First-principles data

YNiAl (space group No. 189); DFT (PBE); heat of formation -0.61 eV atom⁻¹
alpha-bismuth oxide; PET-OMATPES (a learned potential that was trained on r2SCAN), at its own relaxed structure and not DFT's; heat of formation -1.29 eV atom⁻¹ [measured: formation enthalpy -138 kcal/mol, or -1.2 eV/atom (298 K)]
vanadium(III) chloride (space group No. 148); MS2; heat of formation -1.55 eV atom⁻¹ [measured: formation enthalpy -580.7 kJ/mol (298 K)]
Hf3Si2 (space group No. 127); HSE06 hybrid DFT; heat of formation -0.86 eV atom⁻¹
K2AgIn3Se6 (space group No. 15); DFT-LDA; heat of formation -0.72 eV atom⁻¹
monoclinic GaTe (space group C2/m); optB88-vdW; heat of formation -0.35 eV atom⁻¹ [measured: formation enthalpy -78 kJ/mol (298 K, calorimetry)]
Pb3BiV3O12 (space group No. 9); HSE06, corrected for spin-orbit coupling; heat of formation -1.88 eV atom⁻¹
L21 Cu2MnAl; r2SCAN meta-GGA; heat of formation -0.23 eV atom⁻¹
Mn5Si3-type Zr5Si3; PET-OMat (a learned potential that was trained on PBE), at its own relaxed structure and not DFT's; heat of formation -0.82 eV atom⁻¹ [measured: formation enthalpy -138 kcal/mol, or -0.748 eV/atom (298 K)]
beta-beryllium iodide; vdW-DF-cx; heat of formation -0.56 eV atom⁻¹ [measured: BeI2 (phase not stated): formation enthalpy -192.5 kJ/mol (298.15 K)]
europium hexaboride (space group No. 221); B3LYP; heat of formation -0.52 eV atom⁻¹
Na5Al3F14 (space group P4/mnc); PET-MAD (a learned potential that was trained on r2SCAN), at its own relaxed structure and not DFT's; heat of formation -3.53 eV atom⁻¹ [measured: formation enthalpy -7581.4 kJ/mol (chiolite, single crystal, 298.15 K, solid-electrolyte emf)]
magnesium plumbide (space group No. 225); optB88-vdW; heat of formation -0.12 eV atom⁻¹ [measured: formation enthalpy -12.6 kcal/mol]
pyrite-type rhodium diselenide (space group No. 205); revPBE; heat of formation -0.31 eV atom⁻¹
A15 V3Ir; HSE06, corrected for spin-orbit coupling; heat of formation -0.63 eV atom⁻¹
w-indium nitride; LAK; heat of formation -0.15 eV atom⁻¹ [measured: formation enthalpy -17.6 kJ/mol (wurtzite, 298 K)]
Heusler Pd2HfAl (space group No. 225); vdW-DF2; heat of formation -0.74 eV atom⁻¹
CsGdCdSe3 (space group Cmcm); rVV10; heat of formation -1.38 eV atom⁻¹
EuGa2Se4 (space group No. 70); r2SCAN meta-GGA; heat of formation -1.21 eV atom⁻¹
LaNiO2 (space group No. 123); PBE0; heat of formation -2.49 eV atom⁻¹
B2 ruthenium aluminide; SCAN; heat of formation -0.85 eV atom⁻¹ [measured: formation enthalpy -124.1 kJ/mol, or -0.6431 eV/atom (powder, direct synthesis calorimetry)]
X2 phase yttrium orthosilicate; r2SCAN+D4; heat of formation -3.70 eV atom⁻¹ [measured: formation enthalpy -2868 kJ/mol, or -3.716 eV/atom (high-temperature drop solution calorimetry)]
Ba6SbB3S12 (space group P21/c); BLYP (remark: it relaxed far from the starting structure); heat of formation -1.49 eV atom⁻¹
NaAsS2 (space group No. 14); BLYP (remark: it relaxed far from the starting structure); heat of formation -0.65 eV atom⁻¹
bismuth copper oxyselenide (space group No. 129); r2SCAN0; heat of formation -0.75 eV atom⁻¹
BaMgF4 (space group Cmc21); BEEF-vdW; heat of formation -3.87 eV atom⁻¹
Zr5Sn3 (space group No. 193); HSE06+D3; heat of formation -0.77 eV atom⁻¹ [measured: formation enthalpy -570 kJ/mol, or -0.738 eV per atom]
MnP-type iridium monosilicide (space group No. 62); r2SCANh; heat of formation -0.82 eV atom⁻¹ [measured: formation enthalpy -129 kJ/mol]
SrHI3O9 (space group No. 14); LAK; heat of formation -0.98 eV atom⁻¹
Ba2ZnV2O8 (space group P21/c); revPBE; heat of formation -2.49 eV atom⁻¹
MoPt (space group Pmma); AM05; heat of formation -0.35 eV atom⁻¹
Cs2In2(Te4O10)(TeO3)2 (space group No. 2); r2SCAN0; heat of formation -1.35 eV atom⁻¹